First-principles data

Formula	Space group	System	Functional	Remark	Result	lab value
C54 TiSi2	Fddd	-3% biaxial strain in the (010) plane	SevenNet-l3i5 (machine-learned potential)	-	V/N 13.6 Å^3/atom	unstrained TiSi2 (Fddd): volume 14.14 Å³/atom (diffraction)
CuNiPt	P3m1	-	PBEsol	-	mass per unit volume 13.96 g/cm³; nearest-neighbor distance averaged over all atoms 2.517 Å; unit-cell parameter a 2.641 Å; lattice constant c 6.244 Å; Pt-site bond length averaged over the 12 nearest neighbours 2.640 Å	-
NbOCl3	P42/mnm	-	r²SCAN+D3(BJ)	-	unit-cell parameter a 10.92 Å; lattice constant c 3.792 Å; mass per unit volume 3.161 g/cm³; nearest-neighbor distance averaged over all atoms 2.186 Å; shortest O nearest-neighbour distance 1.910 Å; largest O–ligand distance in the first coordination shell 1.910 Å	a = 10.87, c = 3.96 Å (diffraction), density 3.05 g/cm³
Cd3PbSe4	Cm	under biaxial strain of +2.4% in the (100) plane, other dimensions fixed	LDA	-	calculated smallest valence-to-conduction band gap at the same k-point 1.205 eV	-
4H-SnS2	-	-	HSEsol	-	calculated VBM–CBM gap 1.83 eV	band gap 2.22 eV (4-layer polytype, optical absorption)
CsICl2	R-3m	-	SCAN	-	V/N 35.3 Å^3/atom	volume 35.27 Å³/atom (diffraction)
ordered HgTe0.5S0.5	R-3m	-	r²SCAN	doubtful	electronic DOS in a window of about ±0.2 eV centered on the Fermi energy 0.474 states/eV per atom; ⟨vF⟩ 5.730 10⁵ m/s	-
GaMnCu2Se4	I-4	-	PBE	-	electronic DOS in a window of about ±0.2 eV centered on the Fermi energy 0.344 states/eV per atom; degree of spin polarisation around EF 99.34 %; largest local spin magnetic moment μ_spin 3.930 μ_B	-
VTa2P3	P-6	-	vdW-DF-cx	-	K0 156 GPa	-
VWS2Se2	-	sheet, +4% uniaxial strain in its plane, at right angles to a shortest lattice vector	PBEsol	-	unit-cell parameter a 3.187 Å; b 5.806 Å; nearest-neighbor distance averaged over all atoms 2.403 Å; distance between the outermost atomic planes 3.103 Å; shortest W nearest-neighbour distance 2.389 Å; largest W–ligand distance in the first coordination shell 2.544 Å	-
BaAlBO3F2	P-62c	-	PBEsol	-	V/N 11.9 Å^3/atom	BaAlBO3F2 (P63/m): volume 12.12 Å³/atom (diffraction)
Ga4ZnCdO8	F-43m	-	GFN1-xTB (tight binding)	-	V/N 11.9 Å^3/atom	-
CuAl	Pm-3m	under 6 GPa pressure	PBE	-	calculated VBM–CBM gap 0.00 eV	CuAl (body-centered orthorhombic) at ambient pressure: band gap 0 eV (metallic, no gap)
RuTiSr2O6	P4/mmm	-	PBEsol	doubtful	degree of spin polarisation around EF 3.62 %	-
Al3ScO6	Cm	biaxial ε∥ = -0.5%, (100) plane	CHGNet 0.3.0+D3(BJ) (machine-learned potential)	-	V/N 9.6 Å^3/atom	-
AlTaO4	C2/m	-2.25% uniaxial strain along [010]	r²SCAN	-	largest Ta–ligand distance in the first coordination shell 2.288 Å; ⟨ε⊥⟩ 0.611 %	-
orthorhombic MgSiN2	Pna21	+2.4% shear strain between [001] and [010]	PBEsol	-	hole eff. mass (directional harmonic avg.) 1.374 m_0; strain-induced change in total energy 2.335 meV atom⁻¹; shear stress σs 2.924 GPa	-
PbSiC2	R3m	-	PBE0@PBE	-	calculated smallest valence-to-conduction band gap at the same k-point 2.246 eV	-
CuIr2	Fm-3m	-	PBEsol	-	V/N 14.8 Å^3/atom	-
AgPdLi2	Fm-3m	-	PBE	-	calculated VBM–CBM gap 0.00 eV	-
anti-CdCl2-type Cs2O	R-3m	under 6 GPa pressure	PBE	-	hole eff. mass (directional harmonic avg.) 1.171 m_0	-
ordered Mg0.5Zn0.5O	P3m1	-	PBEsol	-	total (electronic + ionic) dielectric constant 7.6	-
cubic LaAlO3	Pm-3m	-2% uniaxial strain along [110]	PBE	-	mass per unit volume 6.481 g/cm³; nearest-neighbor distance averaged over all atoms 2.046 Å; shortest La nearest-neighbour distance 2.642 Å; largest La–ligand distance in the first coordination shell 2.701 Å; ⟨ε⊥⟩ 0.452 %	unstrained LaAlO3 (pseudocubic perovskite, R-3c): density 6.51 g/cm³ (single crystal, 298 K)
MoHfO5	Pm	biaxial ε∥ = +1.5%, (001) plane	PET-OMat-S+D3(BJ) (machine-learned potential)	-	V/N 13.9 Å^3/atom	-